DFT results

| Crystal | Space group | System | Theory | Remark | Result | expt. |
|---|---|---|---|---|---|---|
| elemental silicon-XII | - | - | DFT-PBE | - | volume 18.3 Å³ per atom | Si (Fd-3m): volume 20.02 Å³/atom (diffraction) |
| NiCu<sub>7</sub> | Cmmm | at 16 GPa | DFT-PBE | - | lattice constant a 4.990 Å; lattice constant b 6.991 Å; lattice constant c 4.989 Å; density 9.608 g/cm³; mean distance to the nearest neighbour 2.481 Å; shortest distance from Ni to its first shell of neighbours 2.479 Å | - |
| Si8C7Ge | P3m1 | - | DFT (LDA) | - | volume 11.6 Å³ per atom | - |
| LISe (LiInSe<sub>2</sub>) | R-3m | - | DFT-PBEsol | - | electron effective mass 0.36 electron masses | - |
| Ga<sub>3</sub>PSb<sub>2</sub> | Imm2 | -1.2% biaxial strain in the (010) plane | MACE-MPA-0 (machine-learned potential) | - | lowest optical phonon at the zone centre (negative if imaginary) 59.29 cm⁻¹ | - |
| AlB<sub>7</sub>N<sub>8</sub> | Cm | - | r2SCAN+D3(BJ) | - | lattice constant a 14.33 Å; lattice constant b 2.557 Å; lattice constant c 8.827 Å; density 2.332 g/cm³; mean distance to the nearest neighbour 1.457 Å; β of the conventional cell 109.0 ° | - |
| Pd<sub>3</sub>In<sub>3</sub>Sn<sub>2</sub> | R3m | at 2 GPa | DFT-PBE | - | computed band gap 0.00 eV | - |
| W<sub>4</sub>S<sub>3</sub>Se<sub>5</sub> | P3m1 | P3m1 order with 15% unlike pairs | PET-OMAD-S+D3(BJ) (machine-learned potential) | - | volume 17.9 Å³ per atom | - |
| yttrium(III) oxide (Y<sub>2</sub>O<sub>3</sub>) | R-3c | - | DFT-PBE | - | computed smallest direct gap 4.719 eV | Y2O3 (Ia-3): band gap 5.6 eV (approximate) |
| CdZnO<sub>2</sub> | P3m1 | -0.5% biaxial strain in the (0001) plane | DFT (LDA) | - | computed band gap 0.00 eV | - |
| HfNiSi<sub>4</sub> | P2/c | at 12 GPa | DFT-PBE | - | density of states within about 0.4 eV of the Fermi level 0.370 states/eV per atom | - |
| LaBi<sub>2</sub> | Cmmm | - | MACE-MPA-0 (machine-learned potential) | - | volume 32.8 Å³ per atom | - |
| InSbS3 | - | sheet, on the lattice of BiSbS3 | rSCAN | - | computed smallest direct gap 1.606 eV | - |
| ZrMoS<sub>4</sub> | P-6m2 | -1.5% uniaxial strain along [11-20] | DFT-r2SCAN | doubtful | density of states within about 0.2 eV of the Fermi level 0.123 states/eV per atom | - |
| WSnS<sub>2</sub>Se<sub>2</sub> | - | nanosheet | DFT-PBEsol | doubtful: it includes the strain energy of another functional's geometry | formation energy -0.27 eV per atom | - |
| gallium(III) arsenide (GaAs) | P6<sub>3</sub>/mmc | - | DFT (LDA) | - | bulk modulus 84 GPa | GaAs (cubic, F-43m): bulk modulus 75 GPa |
| YScAl<sub>4</sub>N<sub>6</sub> | Cm | -0.75% biaxial strain in the (001) plane | DFT-PBE | - | hole mass (harmonic mean over directions) 0.481 m_e; energy relative to the unstrained cell 0.703 meV/atom; mean in-plane stress, positive in tension -1.533 GPa | - |
| KBaZrNbO<sub>6</sub> | F-43m | -0.8% biaxial strain in the (001) plane | SCAN | - | electron effective mass 0.51 electron masses | - |
| HfZr<sub>3</sub>O<sub>8</sub> | Amm2 | at 10 GPa | HSE06@PBE | - | computed smallest direct gap 6.281 eV | - |
| K<sub>2</sub>NaMnF<sub>6</sub> | I4/mmm | +2.4% biaxial strain in the (001) plane | MACE-MPA-0 (machine-learned potential) | - | energy relative to the unstrained cell 4.220 meV/atom; mean in-plane stress, positive in tension 1.700 GPa | - |
| sulphur (S) | P3<sub>2</sub>21 | at 4.5 GPa | DFT-PBEsol | doubtful | lattice constant a 3.771 Å; lattice constant c 4.495 Å | - |
| ZrSiC<sub>2</sub> | R3m | +1.5% biaxial strain in the (0001) plane | GW (G₀W₀@PBEsol) | - | computed smallest direct gap 1.501 eV | - |
| ScInSe<sub>2</sub>Te | - | nanosheet | DFT-PBEsol | doubtful | ionization energy 5.61 eV | - |
| alpha-quartz germanium oxide | - | - | DFT-PBEsol | - | lattice constant a 4.987 Å; lattice constant c 5.691 Å; density 4.253 g/cm³; mean distance to the nearest neighbour 1.752 Å | a = 4.984, c = 5.648 Å (α-quartz type), density 4.23 g/cm³ (trigonal, C8 type) |
| B1 silver monofluoride | - | - | DFT-PBE | doubtful | density of states within about 0.2 eV of the Fermi level 0.183 states/eV per atom | - |
| Na<sub>2</sub>LiF<sub>3</sub> | P-3m1 | +1% biaxial strain in the (0001) plane | HSE06@PBE | - | computed band gap 8.66 eV | - |
| PbGePBr | Pmn2<sub>1</sub> | +1% biaxial strain in the (010) plane | DFT (LDA) | - | volume 24.2 Å³ per atom | - |
| TaW<sub>3</sub>Si<sub>8</sub> | I4/mmm | +1% uniaxial strain along [001] | DFT-PBE | - | density of states within about 0.4 eV of the Fermi level 0.233 states/eV per atom; energy relative to the unstrained cell 1.866 meV/atom; uniaxial stress, positive in tension 4.307 GPa | - |
| zirconium(IV) sulfide (ZrS<sub>2</sub>) | P-3m1 | -0.5% biaxial strain in the (0001) plane | DFT (LDA) | - | electron effective mass 0.51 electron masses | - |
| Sc<sub>4</sub>InN<sub>5</sub> | R-3m | - | DFT-PBEsol | - | lattice constant a 3.198 Å; lattice constant c 38.85 Å; density 5.280 g/cm³; mean distance to the nearest neighbour 2.244 Å; shortest distance from N to its first shell of neighbours 2.223 Å; longest distance from N to its first shell of neighbours 2.302 Å | - |
| Y<sub>2</sub>Sc<sub>3</sub>Al<sub>2</sub>N<sub>7</sub> | R3m | +1% biaxial strain in the (0001) plane | PW91 | doubtful: the gap is so narrow that the bands may be crossed or inverted | computed smallest direct gap 0.947 eV | - |
| HfTi3Si4 | Pmmm | +3% biaxial strain in the (010) plane | DFT-PBE | - | lattice constant a 3.808 Å; lattice constant b 4.155 Å; lattice constant c 7.873 Å; density 5.792 g/cm³; mean distance to the nearest neighbour 2.719 Å; shortest distance from Ti to its first shell of neighbours 2.695 Å | - |